We ran HSE06 hybrid DFT on MgSb2I2 in R-3m (carriers: electrons) and found that its smallest principal electron effective mass (HSE06) is 0.26 m₀, its HSE06 conduction-band effective mass in the heavy-mass direction is 1.49 m₀, its assured HSE06 electron DOS effective mass is 2.06 m₀, its electron Fermi-surface complexity factor calculated with the HSE06 hybrid functional is 13.6, its assured n-type complexity factor calculated with the HSE06 hybrid functional is 13.6 and its min[E_CB2(k) − E_CB1(k)] for k near the CBM (HSE06) is 0.77 eV. When the (101) face of Sn4S5 in I4/m is calculated with r2SCAN+rVV10 (remark: perhaps lowered by a distortion), the surface energy per unit area is 0.28 J/m^2. When TiVRe2 in Fm-3m is calculated with r2SCAN, from the optical spectrum, the plasma frequency of the conduction electrons is 6.80 eV. We ran r2SCAN meta-GGA on the (100) face of CuSc2Te4 in Fd-3m and found that its surface energy per unit area is 0.42 J/m^2. We ran DFT-LDA on Pd5Zn2 in I4/mmm and found that its calculated bandgap is 0.00 eV. Measurements on CrO2 (P42/mnm) find a saturation moment per atom of 0.667 μB (rutile). When rutile CrO2 in P42/mnm is calculated with r2SCAN meta-GGA, the net magnetization is 0.67 μ_B/atom. When brownmillerite Sr2In2O5 in Ima2 is calculated with TASK, the calculated offset of the lowest direct gap above the band gap from the TASK meta-GGA is 0.00 eV. We ran HSE06 hybrid DFT on BiTeCl in P6_3mc and found that its assured HSE06 electron DOS effective mass is 0.35 m₀ and its minimum vertical separation between the two lowest conduction bands near the CBM (HSE06, up to 5 eV) is 0.11 eV. We ran r2SCAN meta-GGA on Ta4CoGe in P4/mcc and found that its net magnetization is 0.00 μ_B/atom. We ran r2SCAN+rVV10 on ReGaGe in I4mm and found that its average volume per atom is 14.3 A^3/atom. We ran r2SCAN meta-GGA on RaO in Fm-3m and found that its volumetric mass density is 8.54 g/cm³, its E_compound − E_competing phases is -548 meV per atom and its E_coh is 4.68 eV/atom. When the (010) face of Cu2Mg2Hg3CdGa2Te10 in C2 is calculated with r2SCAN+rVV10, the surface energy per unit area is 0.27 J/m^2. When Li2Cu4TiWTe8 in I-4m2 is calculated with r2SCAN meta-GGA, the modulus of elasticity in shear is 11 GPa and the Young's modulus is 27 GPa. We ran r2SCAN meta-GGA on Ti5VC3N3 in C2/m (remark: the magnetic order is undecided) and found that its net magnetization is 0.00 μ_B/atom. When Sr2InSbO6 in P21/c is calculated with ensemble Monte Carlo (on r2SCAN's valleys corrected by HSE06), the (v_peak − vd(2E_peak))/v_peak for electrons is 28 %, the peak drift velocity vp of electrons is 2.13 10⁷ cm/s, the field E at which electron vd reaches 90% of v_max is 390 kV/cm, the longitudinal electron mobility (∥ E, Monte Carlo) is 120 cm² V⁻¹ s⁻¹, the field strength at which the electron drift velocity vd peaks is 510 kV/cm and the average carrier energy for electrons under a 300 kV/cm applied field is 0.113 eV. As measured, TaB2 (P6/mmm) has a bulk modulus of 336.3 GPa (AlB2-type hexagonal, powder, equation of state from high-pressure X-ray diffraction). We ran DFT (PBEsol) on AlB2-type TaB2 and found that its bulk modulus B is 320 GPa. We ran r2SCAN meta-GGA on K3LiSi4 in P2_1/c and found that its volumetric mass density is 1.62 g/cm³, its E_compound − E_competing phases is 11 meV per atom and its E_coh is 3.02 eV/atom. When AlSiP3 in Pnma (temperature: 600, bands: hse06, carriers: electrons, doping: 19) is calculated with strained cells' levels (r2SCAN, without spin-orbit coupling), the deformation potential Ξ of the conduction band is 2.3 eV. We ran r2SCAN meta-GGA on Be2B2O5 in Imm2 (temperature: 300) and found that its c-axis lattice thermal conductivity at room temperature from the Boltzmann transport equation with r2SCAN is 51.92 W/(m·K). When the (1-11) surface of (C2H6)(CH4)(HCl)2(PCl2F) in P1 is calculated with r2SCAN+rVV10, the surface energy per unit area is 0.08 J/m^2. We ran r2SCAN+rVV10 on ZnInAsTe in R3m and found that its modulus of elasticity in shear is 26 GPa and its Young's modulus is 67 GPa. When the (001) face of RbPd2P2 in Cmcm is calculated with r2SCAN meta-GGA, the surface energy per unit area is 0.35 J/m^2. We ran r2SCAN+rVV10 on GaAlSe3 in Cc and found that its modulus of elasticity in shear is 25 GPa and its Young's modulus is 61 GPa. When InS in P6_3/mmc (temperature: 900, bands: hse06, carriers: holes, doping: 19) is calculated with AMSET without the carriers' screening of phonons (r2SCAN's bands fitted to HSE06's, with spin-orbit coupling), the Seebeck coefficient calculated with AMSET at 900 K and a hole concentration of 10¹⁹ cm⁻³ is 428 μV/K, the maximum p-type power factor at 900 K from AMSET is 5.6 μW/(cm K²), the (S²σ)_max for hole doping along the highest-PF axis (AMSET, T = 900 K) is 9.7 μW/(cm K²), the AMSET peak σS² along the most favorable axis divided by σS² along the least favorable axis at equal p-type doping and 900 K is 2.7 and the ZT_max (p-type, T = 900 K, κph assumed) is 0.43. When Cs4RbSnP3 in P2_1/c is calculated with r2SCAN+rVV10, the average volume per atom is 36.4 A^3/atom. Measurements on AlO(OH) (Pmn21) find a thermal conductivity of 10.9 W/(m K) (polycrystal, 295 K, time-domain thermoreflectance). When diaspore (AlO(OH)) in Pnma (temperature: 300) is calculated with Boltzmann equation in r2SCAN, the BTE-calculated mean phonon thermal conductivity κph at room temperature using the r²SCAN functional is 28.97 W/(m·K), the lattice thermal conductivity along the least conductive direction at room temperature (r2SCAN) is 21.3 W/(m·K), the r2SCAN Boltzmann-transport lattice thermal conductivity anisotropy (highest/lowest direction) at room temperature is 2.07, the average frequency-normalised phonon linewidth at room temperature (Boltzmann transport, r2SCAN) is 0.70 % and the wave-like tunneling fraction of the lattice thermal conductivity at room temperature from the Boltzmann transport equation with r2SCAN is 1.00 %. We ran Meep, on r2SCAN+rVV10 with the gap of HSE06 on Na3Te2I in P63/mmc and found that its wire-grid polarizer extinction ratio at 193 nm is 33.6 dB and its TM transmittance of the wire-grid polarizer at 193 nm is 26 %. We ran r2SCAN+U+rVV10 on V(O2)F3 in Cmcm and found that its volumetric mass density is 2.96 g/cm³ and its E_compound − E_competing phases is 161 meV per atom. We ran HSE06 hybrid DFT on Li2AuTaTe4 in P-42m and found that its calculated direct band gap is 2.23 eV. When Mn8InSn3S16 in Pmmm (double counting: fixed, bands: r2scan, kelvin: 600) is calculated with r2SCAN+DMFT at 600 K with a fixed double counting, the resistivity change with the assumed scattering rate scaled by 0.1 is 4 %, the DMFT-calculated S²/ρ in the PM phase at 600 K is 2.2 μW/(cm K²) and the electronic contribution to the thermal conductivity of the paramagnetic phase at 600 K (DMFT) is 1.1 W/(m·K). When Mg2Rh2B in Immm is calculated with r2SCAN meta-GGA, the E_compound − E_competing phases is -39 meV per atom. We ran r2SCAN meta-GGA on LaPb3O in Cmcm and found that its volumetric mass density is 9.19 g/cm³, its E_coh is 4.41 eV/atom and its density of states at the Fermi level is 0.304 per eV per atom.